Computed values

ScPt2Zn2Ga2 (space group R-3m), (0001) surface, 13.8 Å film; LDA; work function Φ 4.12 eV
Sn2S3 (space group C2/m); rev-vdW-DF2; volume per atom 23.2 Å³ per atom; vs experiment: Sn2S3 (Pnma): volume 23.34 Å³/atom (diffraction)
V2W3N5 (space group P-6m2), Nb substituting for V, 1 in 8; r2SCAN (remark: doubtful: the cells may differ in a second way, such as a distortion that only some of them made, so their differences needn't come from the stated change); mean density of states in a window of roughly ±0.4 eV centred on EF 0.357 states/eV per atom
CsAgTeCl6 (space group P312); HISS (remark: doubtful); average electron effective mass 1.58 m₀
MoCr(001) (space group No. 227), 12.0 Å thick film; PET-OMat-S+D3(BJ) (machine-learned potential); surface energy γ 3.88 J/m2
HfNbCSn, (10-10) film, about 8 Å thick, with Ge for the outermost Sn; HISS; work function Φ 3.90 eV
Ta₂Ru₃IrAl₂(110) (space group No. 99), 8.7 Å thick film; HISS; mean density of states in a window of roughly ±0.2 eV centred on EF 0.301 states/eV per atom
Nb₅V(110) (space group No. 12), 12.2 Å thick film; r2SCAN+SOC; work function Φ 3.57 eV
CsH₄AlO₂F₄ (space group No. 15), neutral missing hydrogen atom (site 2 of 2), 24-atom host supercell, chemical potentials taken from the elemental phases; r2SCAN+D3(BJ)-ATM; defect formation energy 3.50 eV
Ni₅AlSe₂ (space group No. 139); r2SCAN+rVV10; volume per atom 14.3 Å³ per atom
HfTeSe₄ (space group No. 12), isolated sheet, thickness of 2 layers; r2SCAN+D3(BJ); mean nearest-neighbour (NN) spacing 2.700 angstrom; distance between the outermost atomic planes 9.356 angstrom; mean layer spacing 6.161 angstrom
CoNi₄Si₁₀ (space group No. 12), antimony incorporated on the silicon sublattice (site 1 of 5), substitution level 1/30; r2SCAN; mean density of states in a window of roughly ±0.4 eV centred on EF 0.227 states/eV per atom
ZrIrPtZn (space group No. 119), niobium incorporated on the zirconium sublattice, substitution level 1/8; HSE06; mean density of states in a window of roughly ±0.4 eV centred on EF 0.255 states/eV per atom
RuNi4 (space group I4/m), neutral C interstitial, 30-atom cell, Ru-rich; OFR2 (remark: doubtful: it includes the strain energy of another functional's geometry); defect formation energy 0.69 eV
PdGeTe (space group No. 198), neutral missing palladium atom, cell size N_atoms = 24; r2SCAN+rVV10; mean density of states in a window of roughly ±0.4 eV centred on EF 0.326 states/eV per atom
Mg2Ru2P (space group C2/m); HSE12s; mean density of states in a window of roughly ±0.4 eV centred on EF 0.264 states/eV per atom
Y₄Rh₃Au (space group No. 123), hafnium incorporated on the yttrium sublattice (13-fold site), substitution level 1/16; BEEF-vdW (remark: doubtful: it includes the strain energy of another functional's geometry); ΔE_sub 0.49 eV
Ca₃Pt₄Ga₂(010) (space group No. 12), 4.2 Å thick film; PBEsol (remark: doubtful); mean density of states in a window of roughly ±0.2 eV centred on EF 0.441 states/eV per atom
ThPd₂Ge₂, slab model of the (100) surface, thickness ~8 Å, Ga replacing the outermost Ge atoms; PBEsol; mean nearest-neighbour (NN) spacing 2.586 angstrom; distance between the outermost atomic planes 6.906 angstrom; dNN between a substituted site and the rest of the film 2.487 angstrom
Ba₂SrBi₂ (space group No. 164); LDA; ΔE_mix vs. P3̄m1 Sr₃Bi₂ and P3̄m1 Ba₃Bi₂ 19.77 meV/atom
1T-TaS₂, copper incorporated on the tantalum sublattice, substitution level 1/9; r2SCAN+rVV10 (remark: doubtful: the result may have an error that comes from the set-up or the analysis); mean distance between the dopant and its 6 nearest neighbours 2.529 angstrom
KGaH (space group No. 12), barium incorporated on the potassium sublattice, substitution level 1/24; r2SCAN (remark: doubtful); ΔE_sub -0.47 eV
LaCuO₃(100) (space group No. 57), 8.0 Å thick film; PBEsol; E_vac − E_CBM 4.33 eV
Ca₂FeReO₆(010) (space group No. 14), 8.3 Å thick film; PBEsol (remark: doubtful); surface energy γ 1.19 J/m2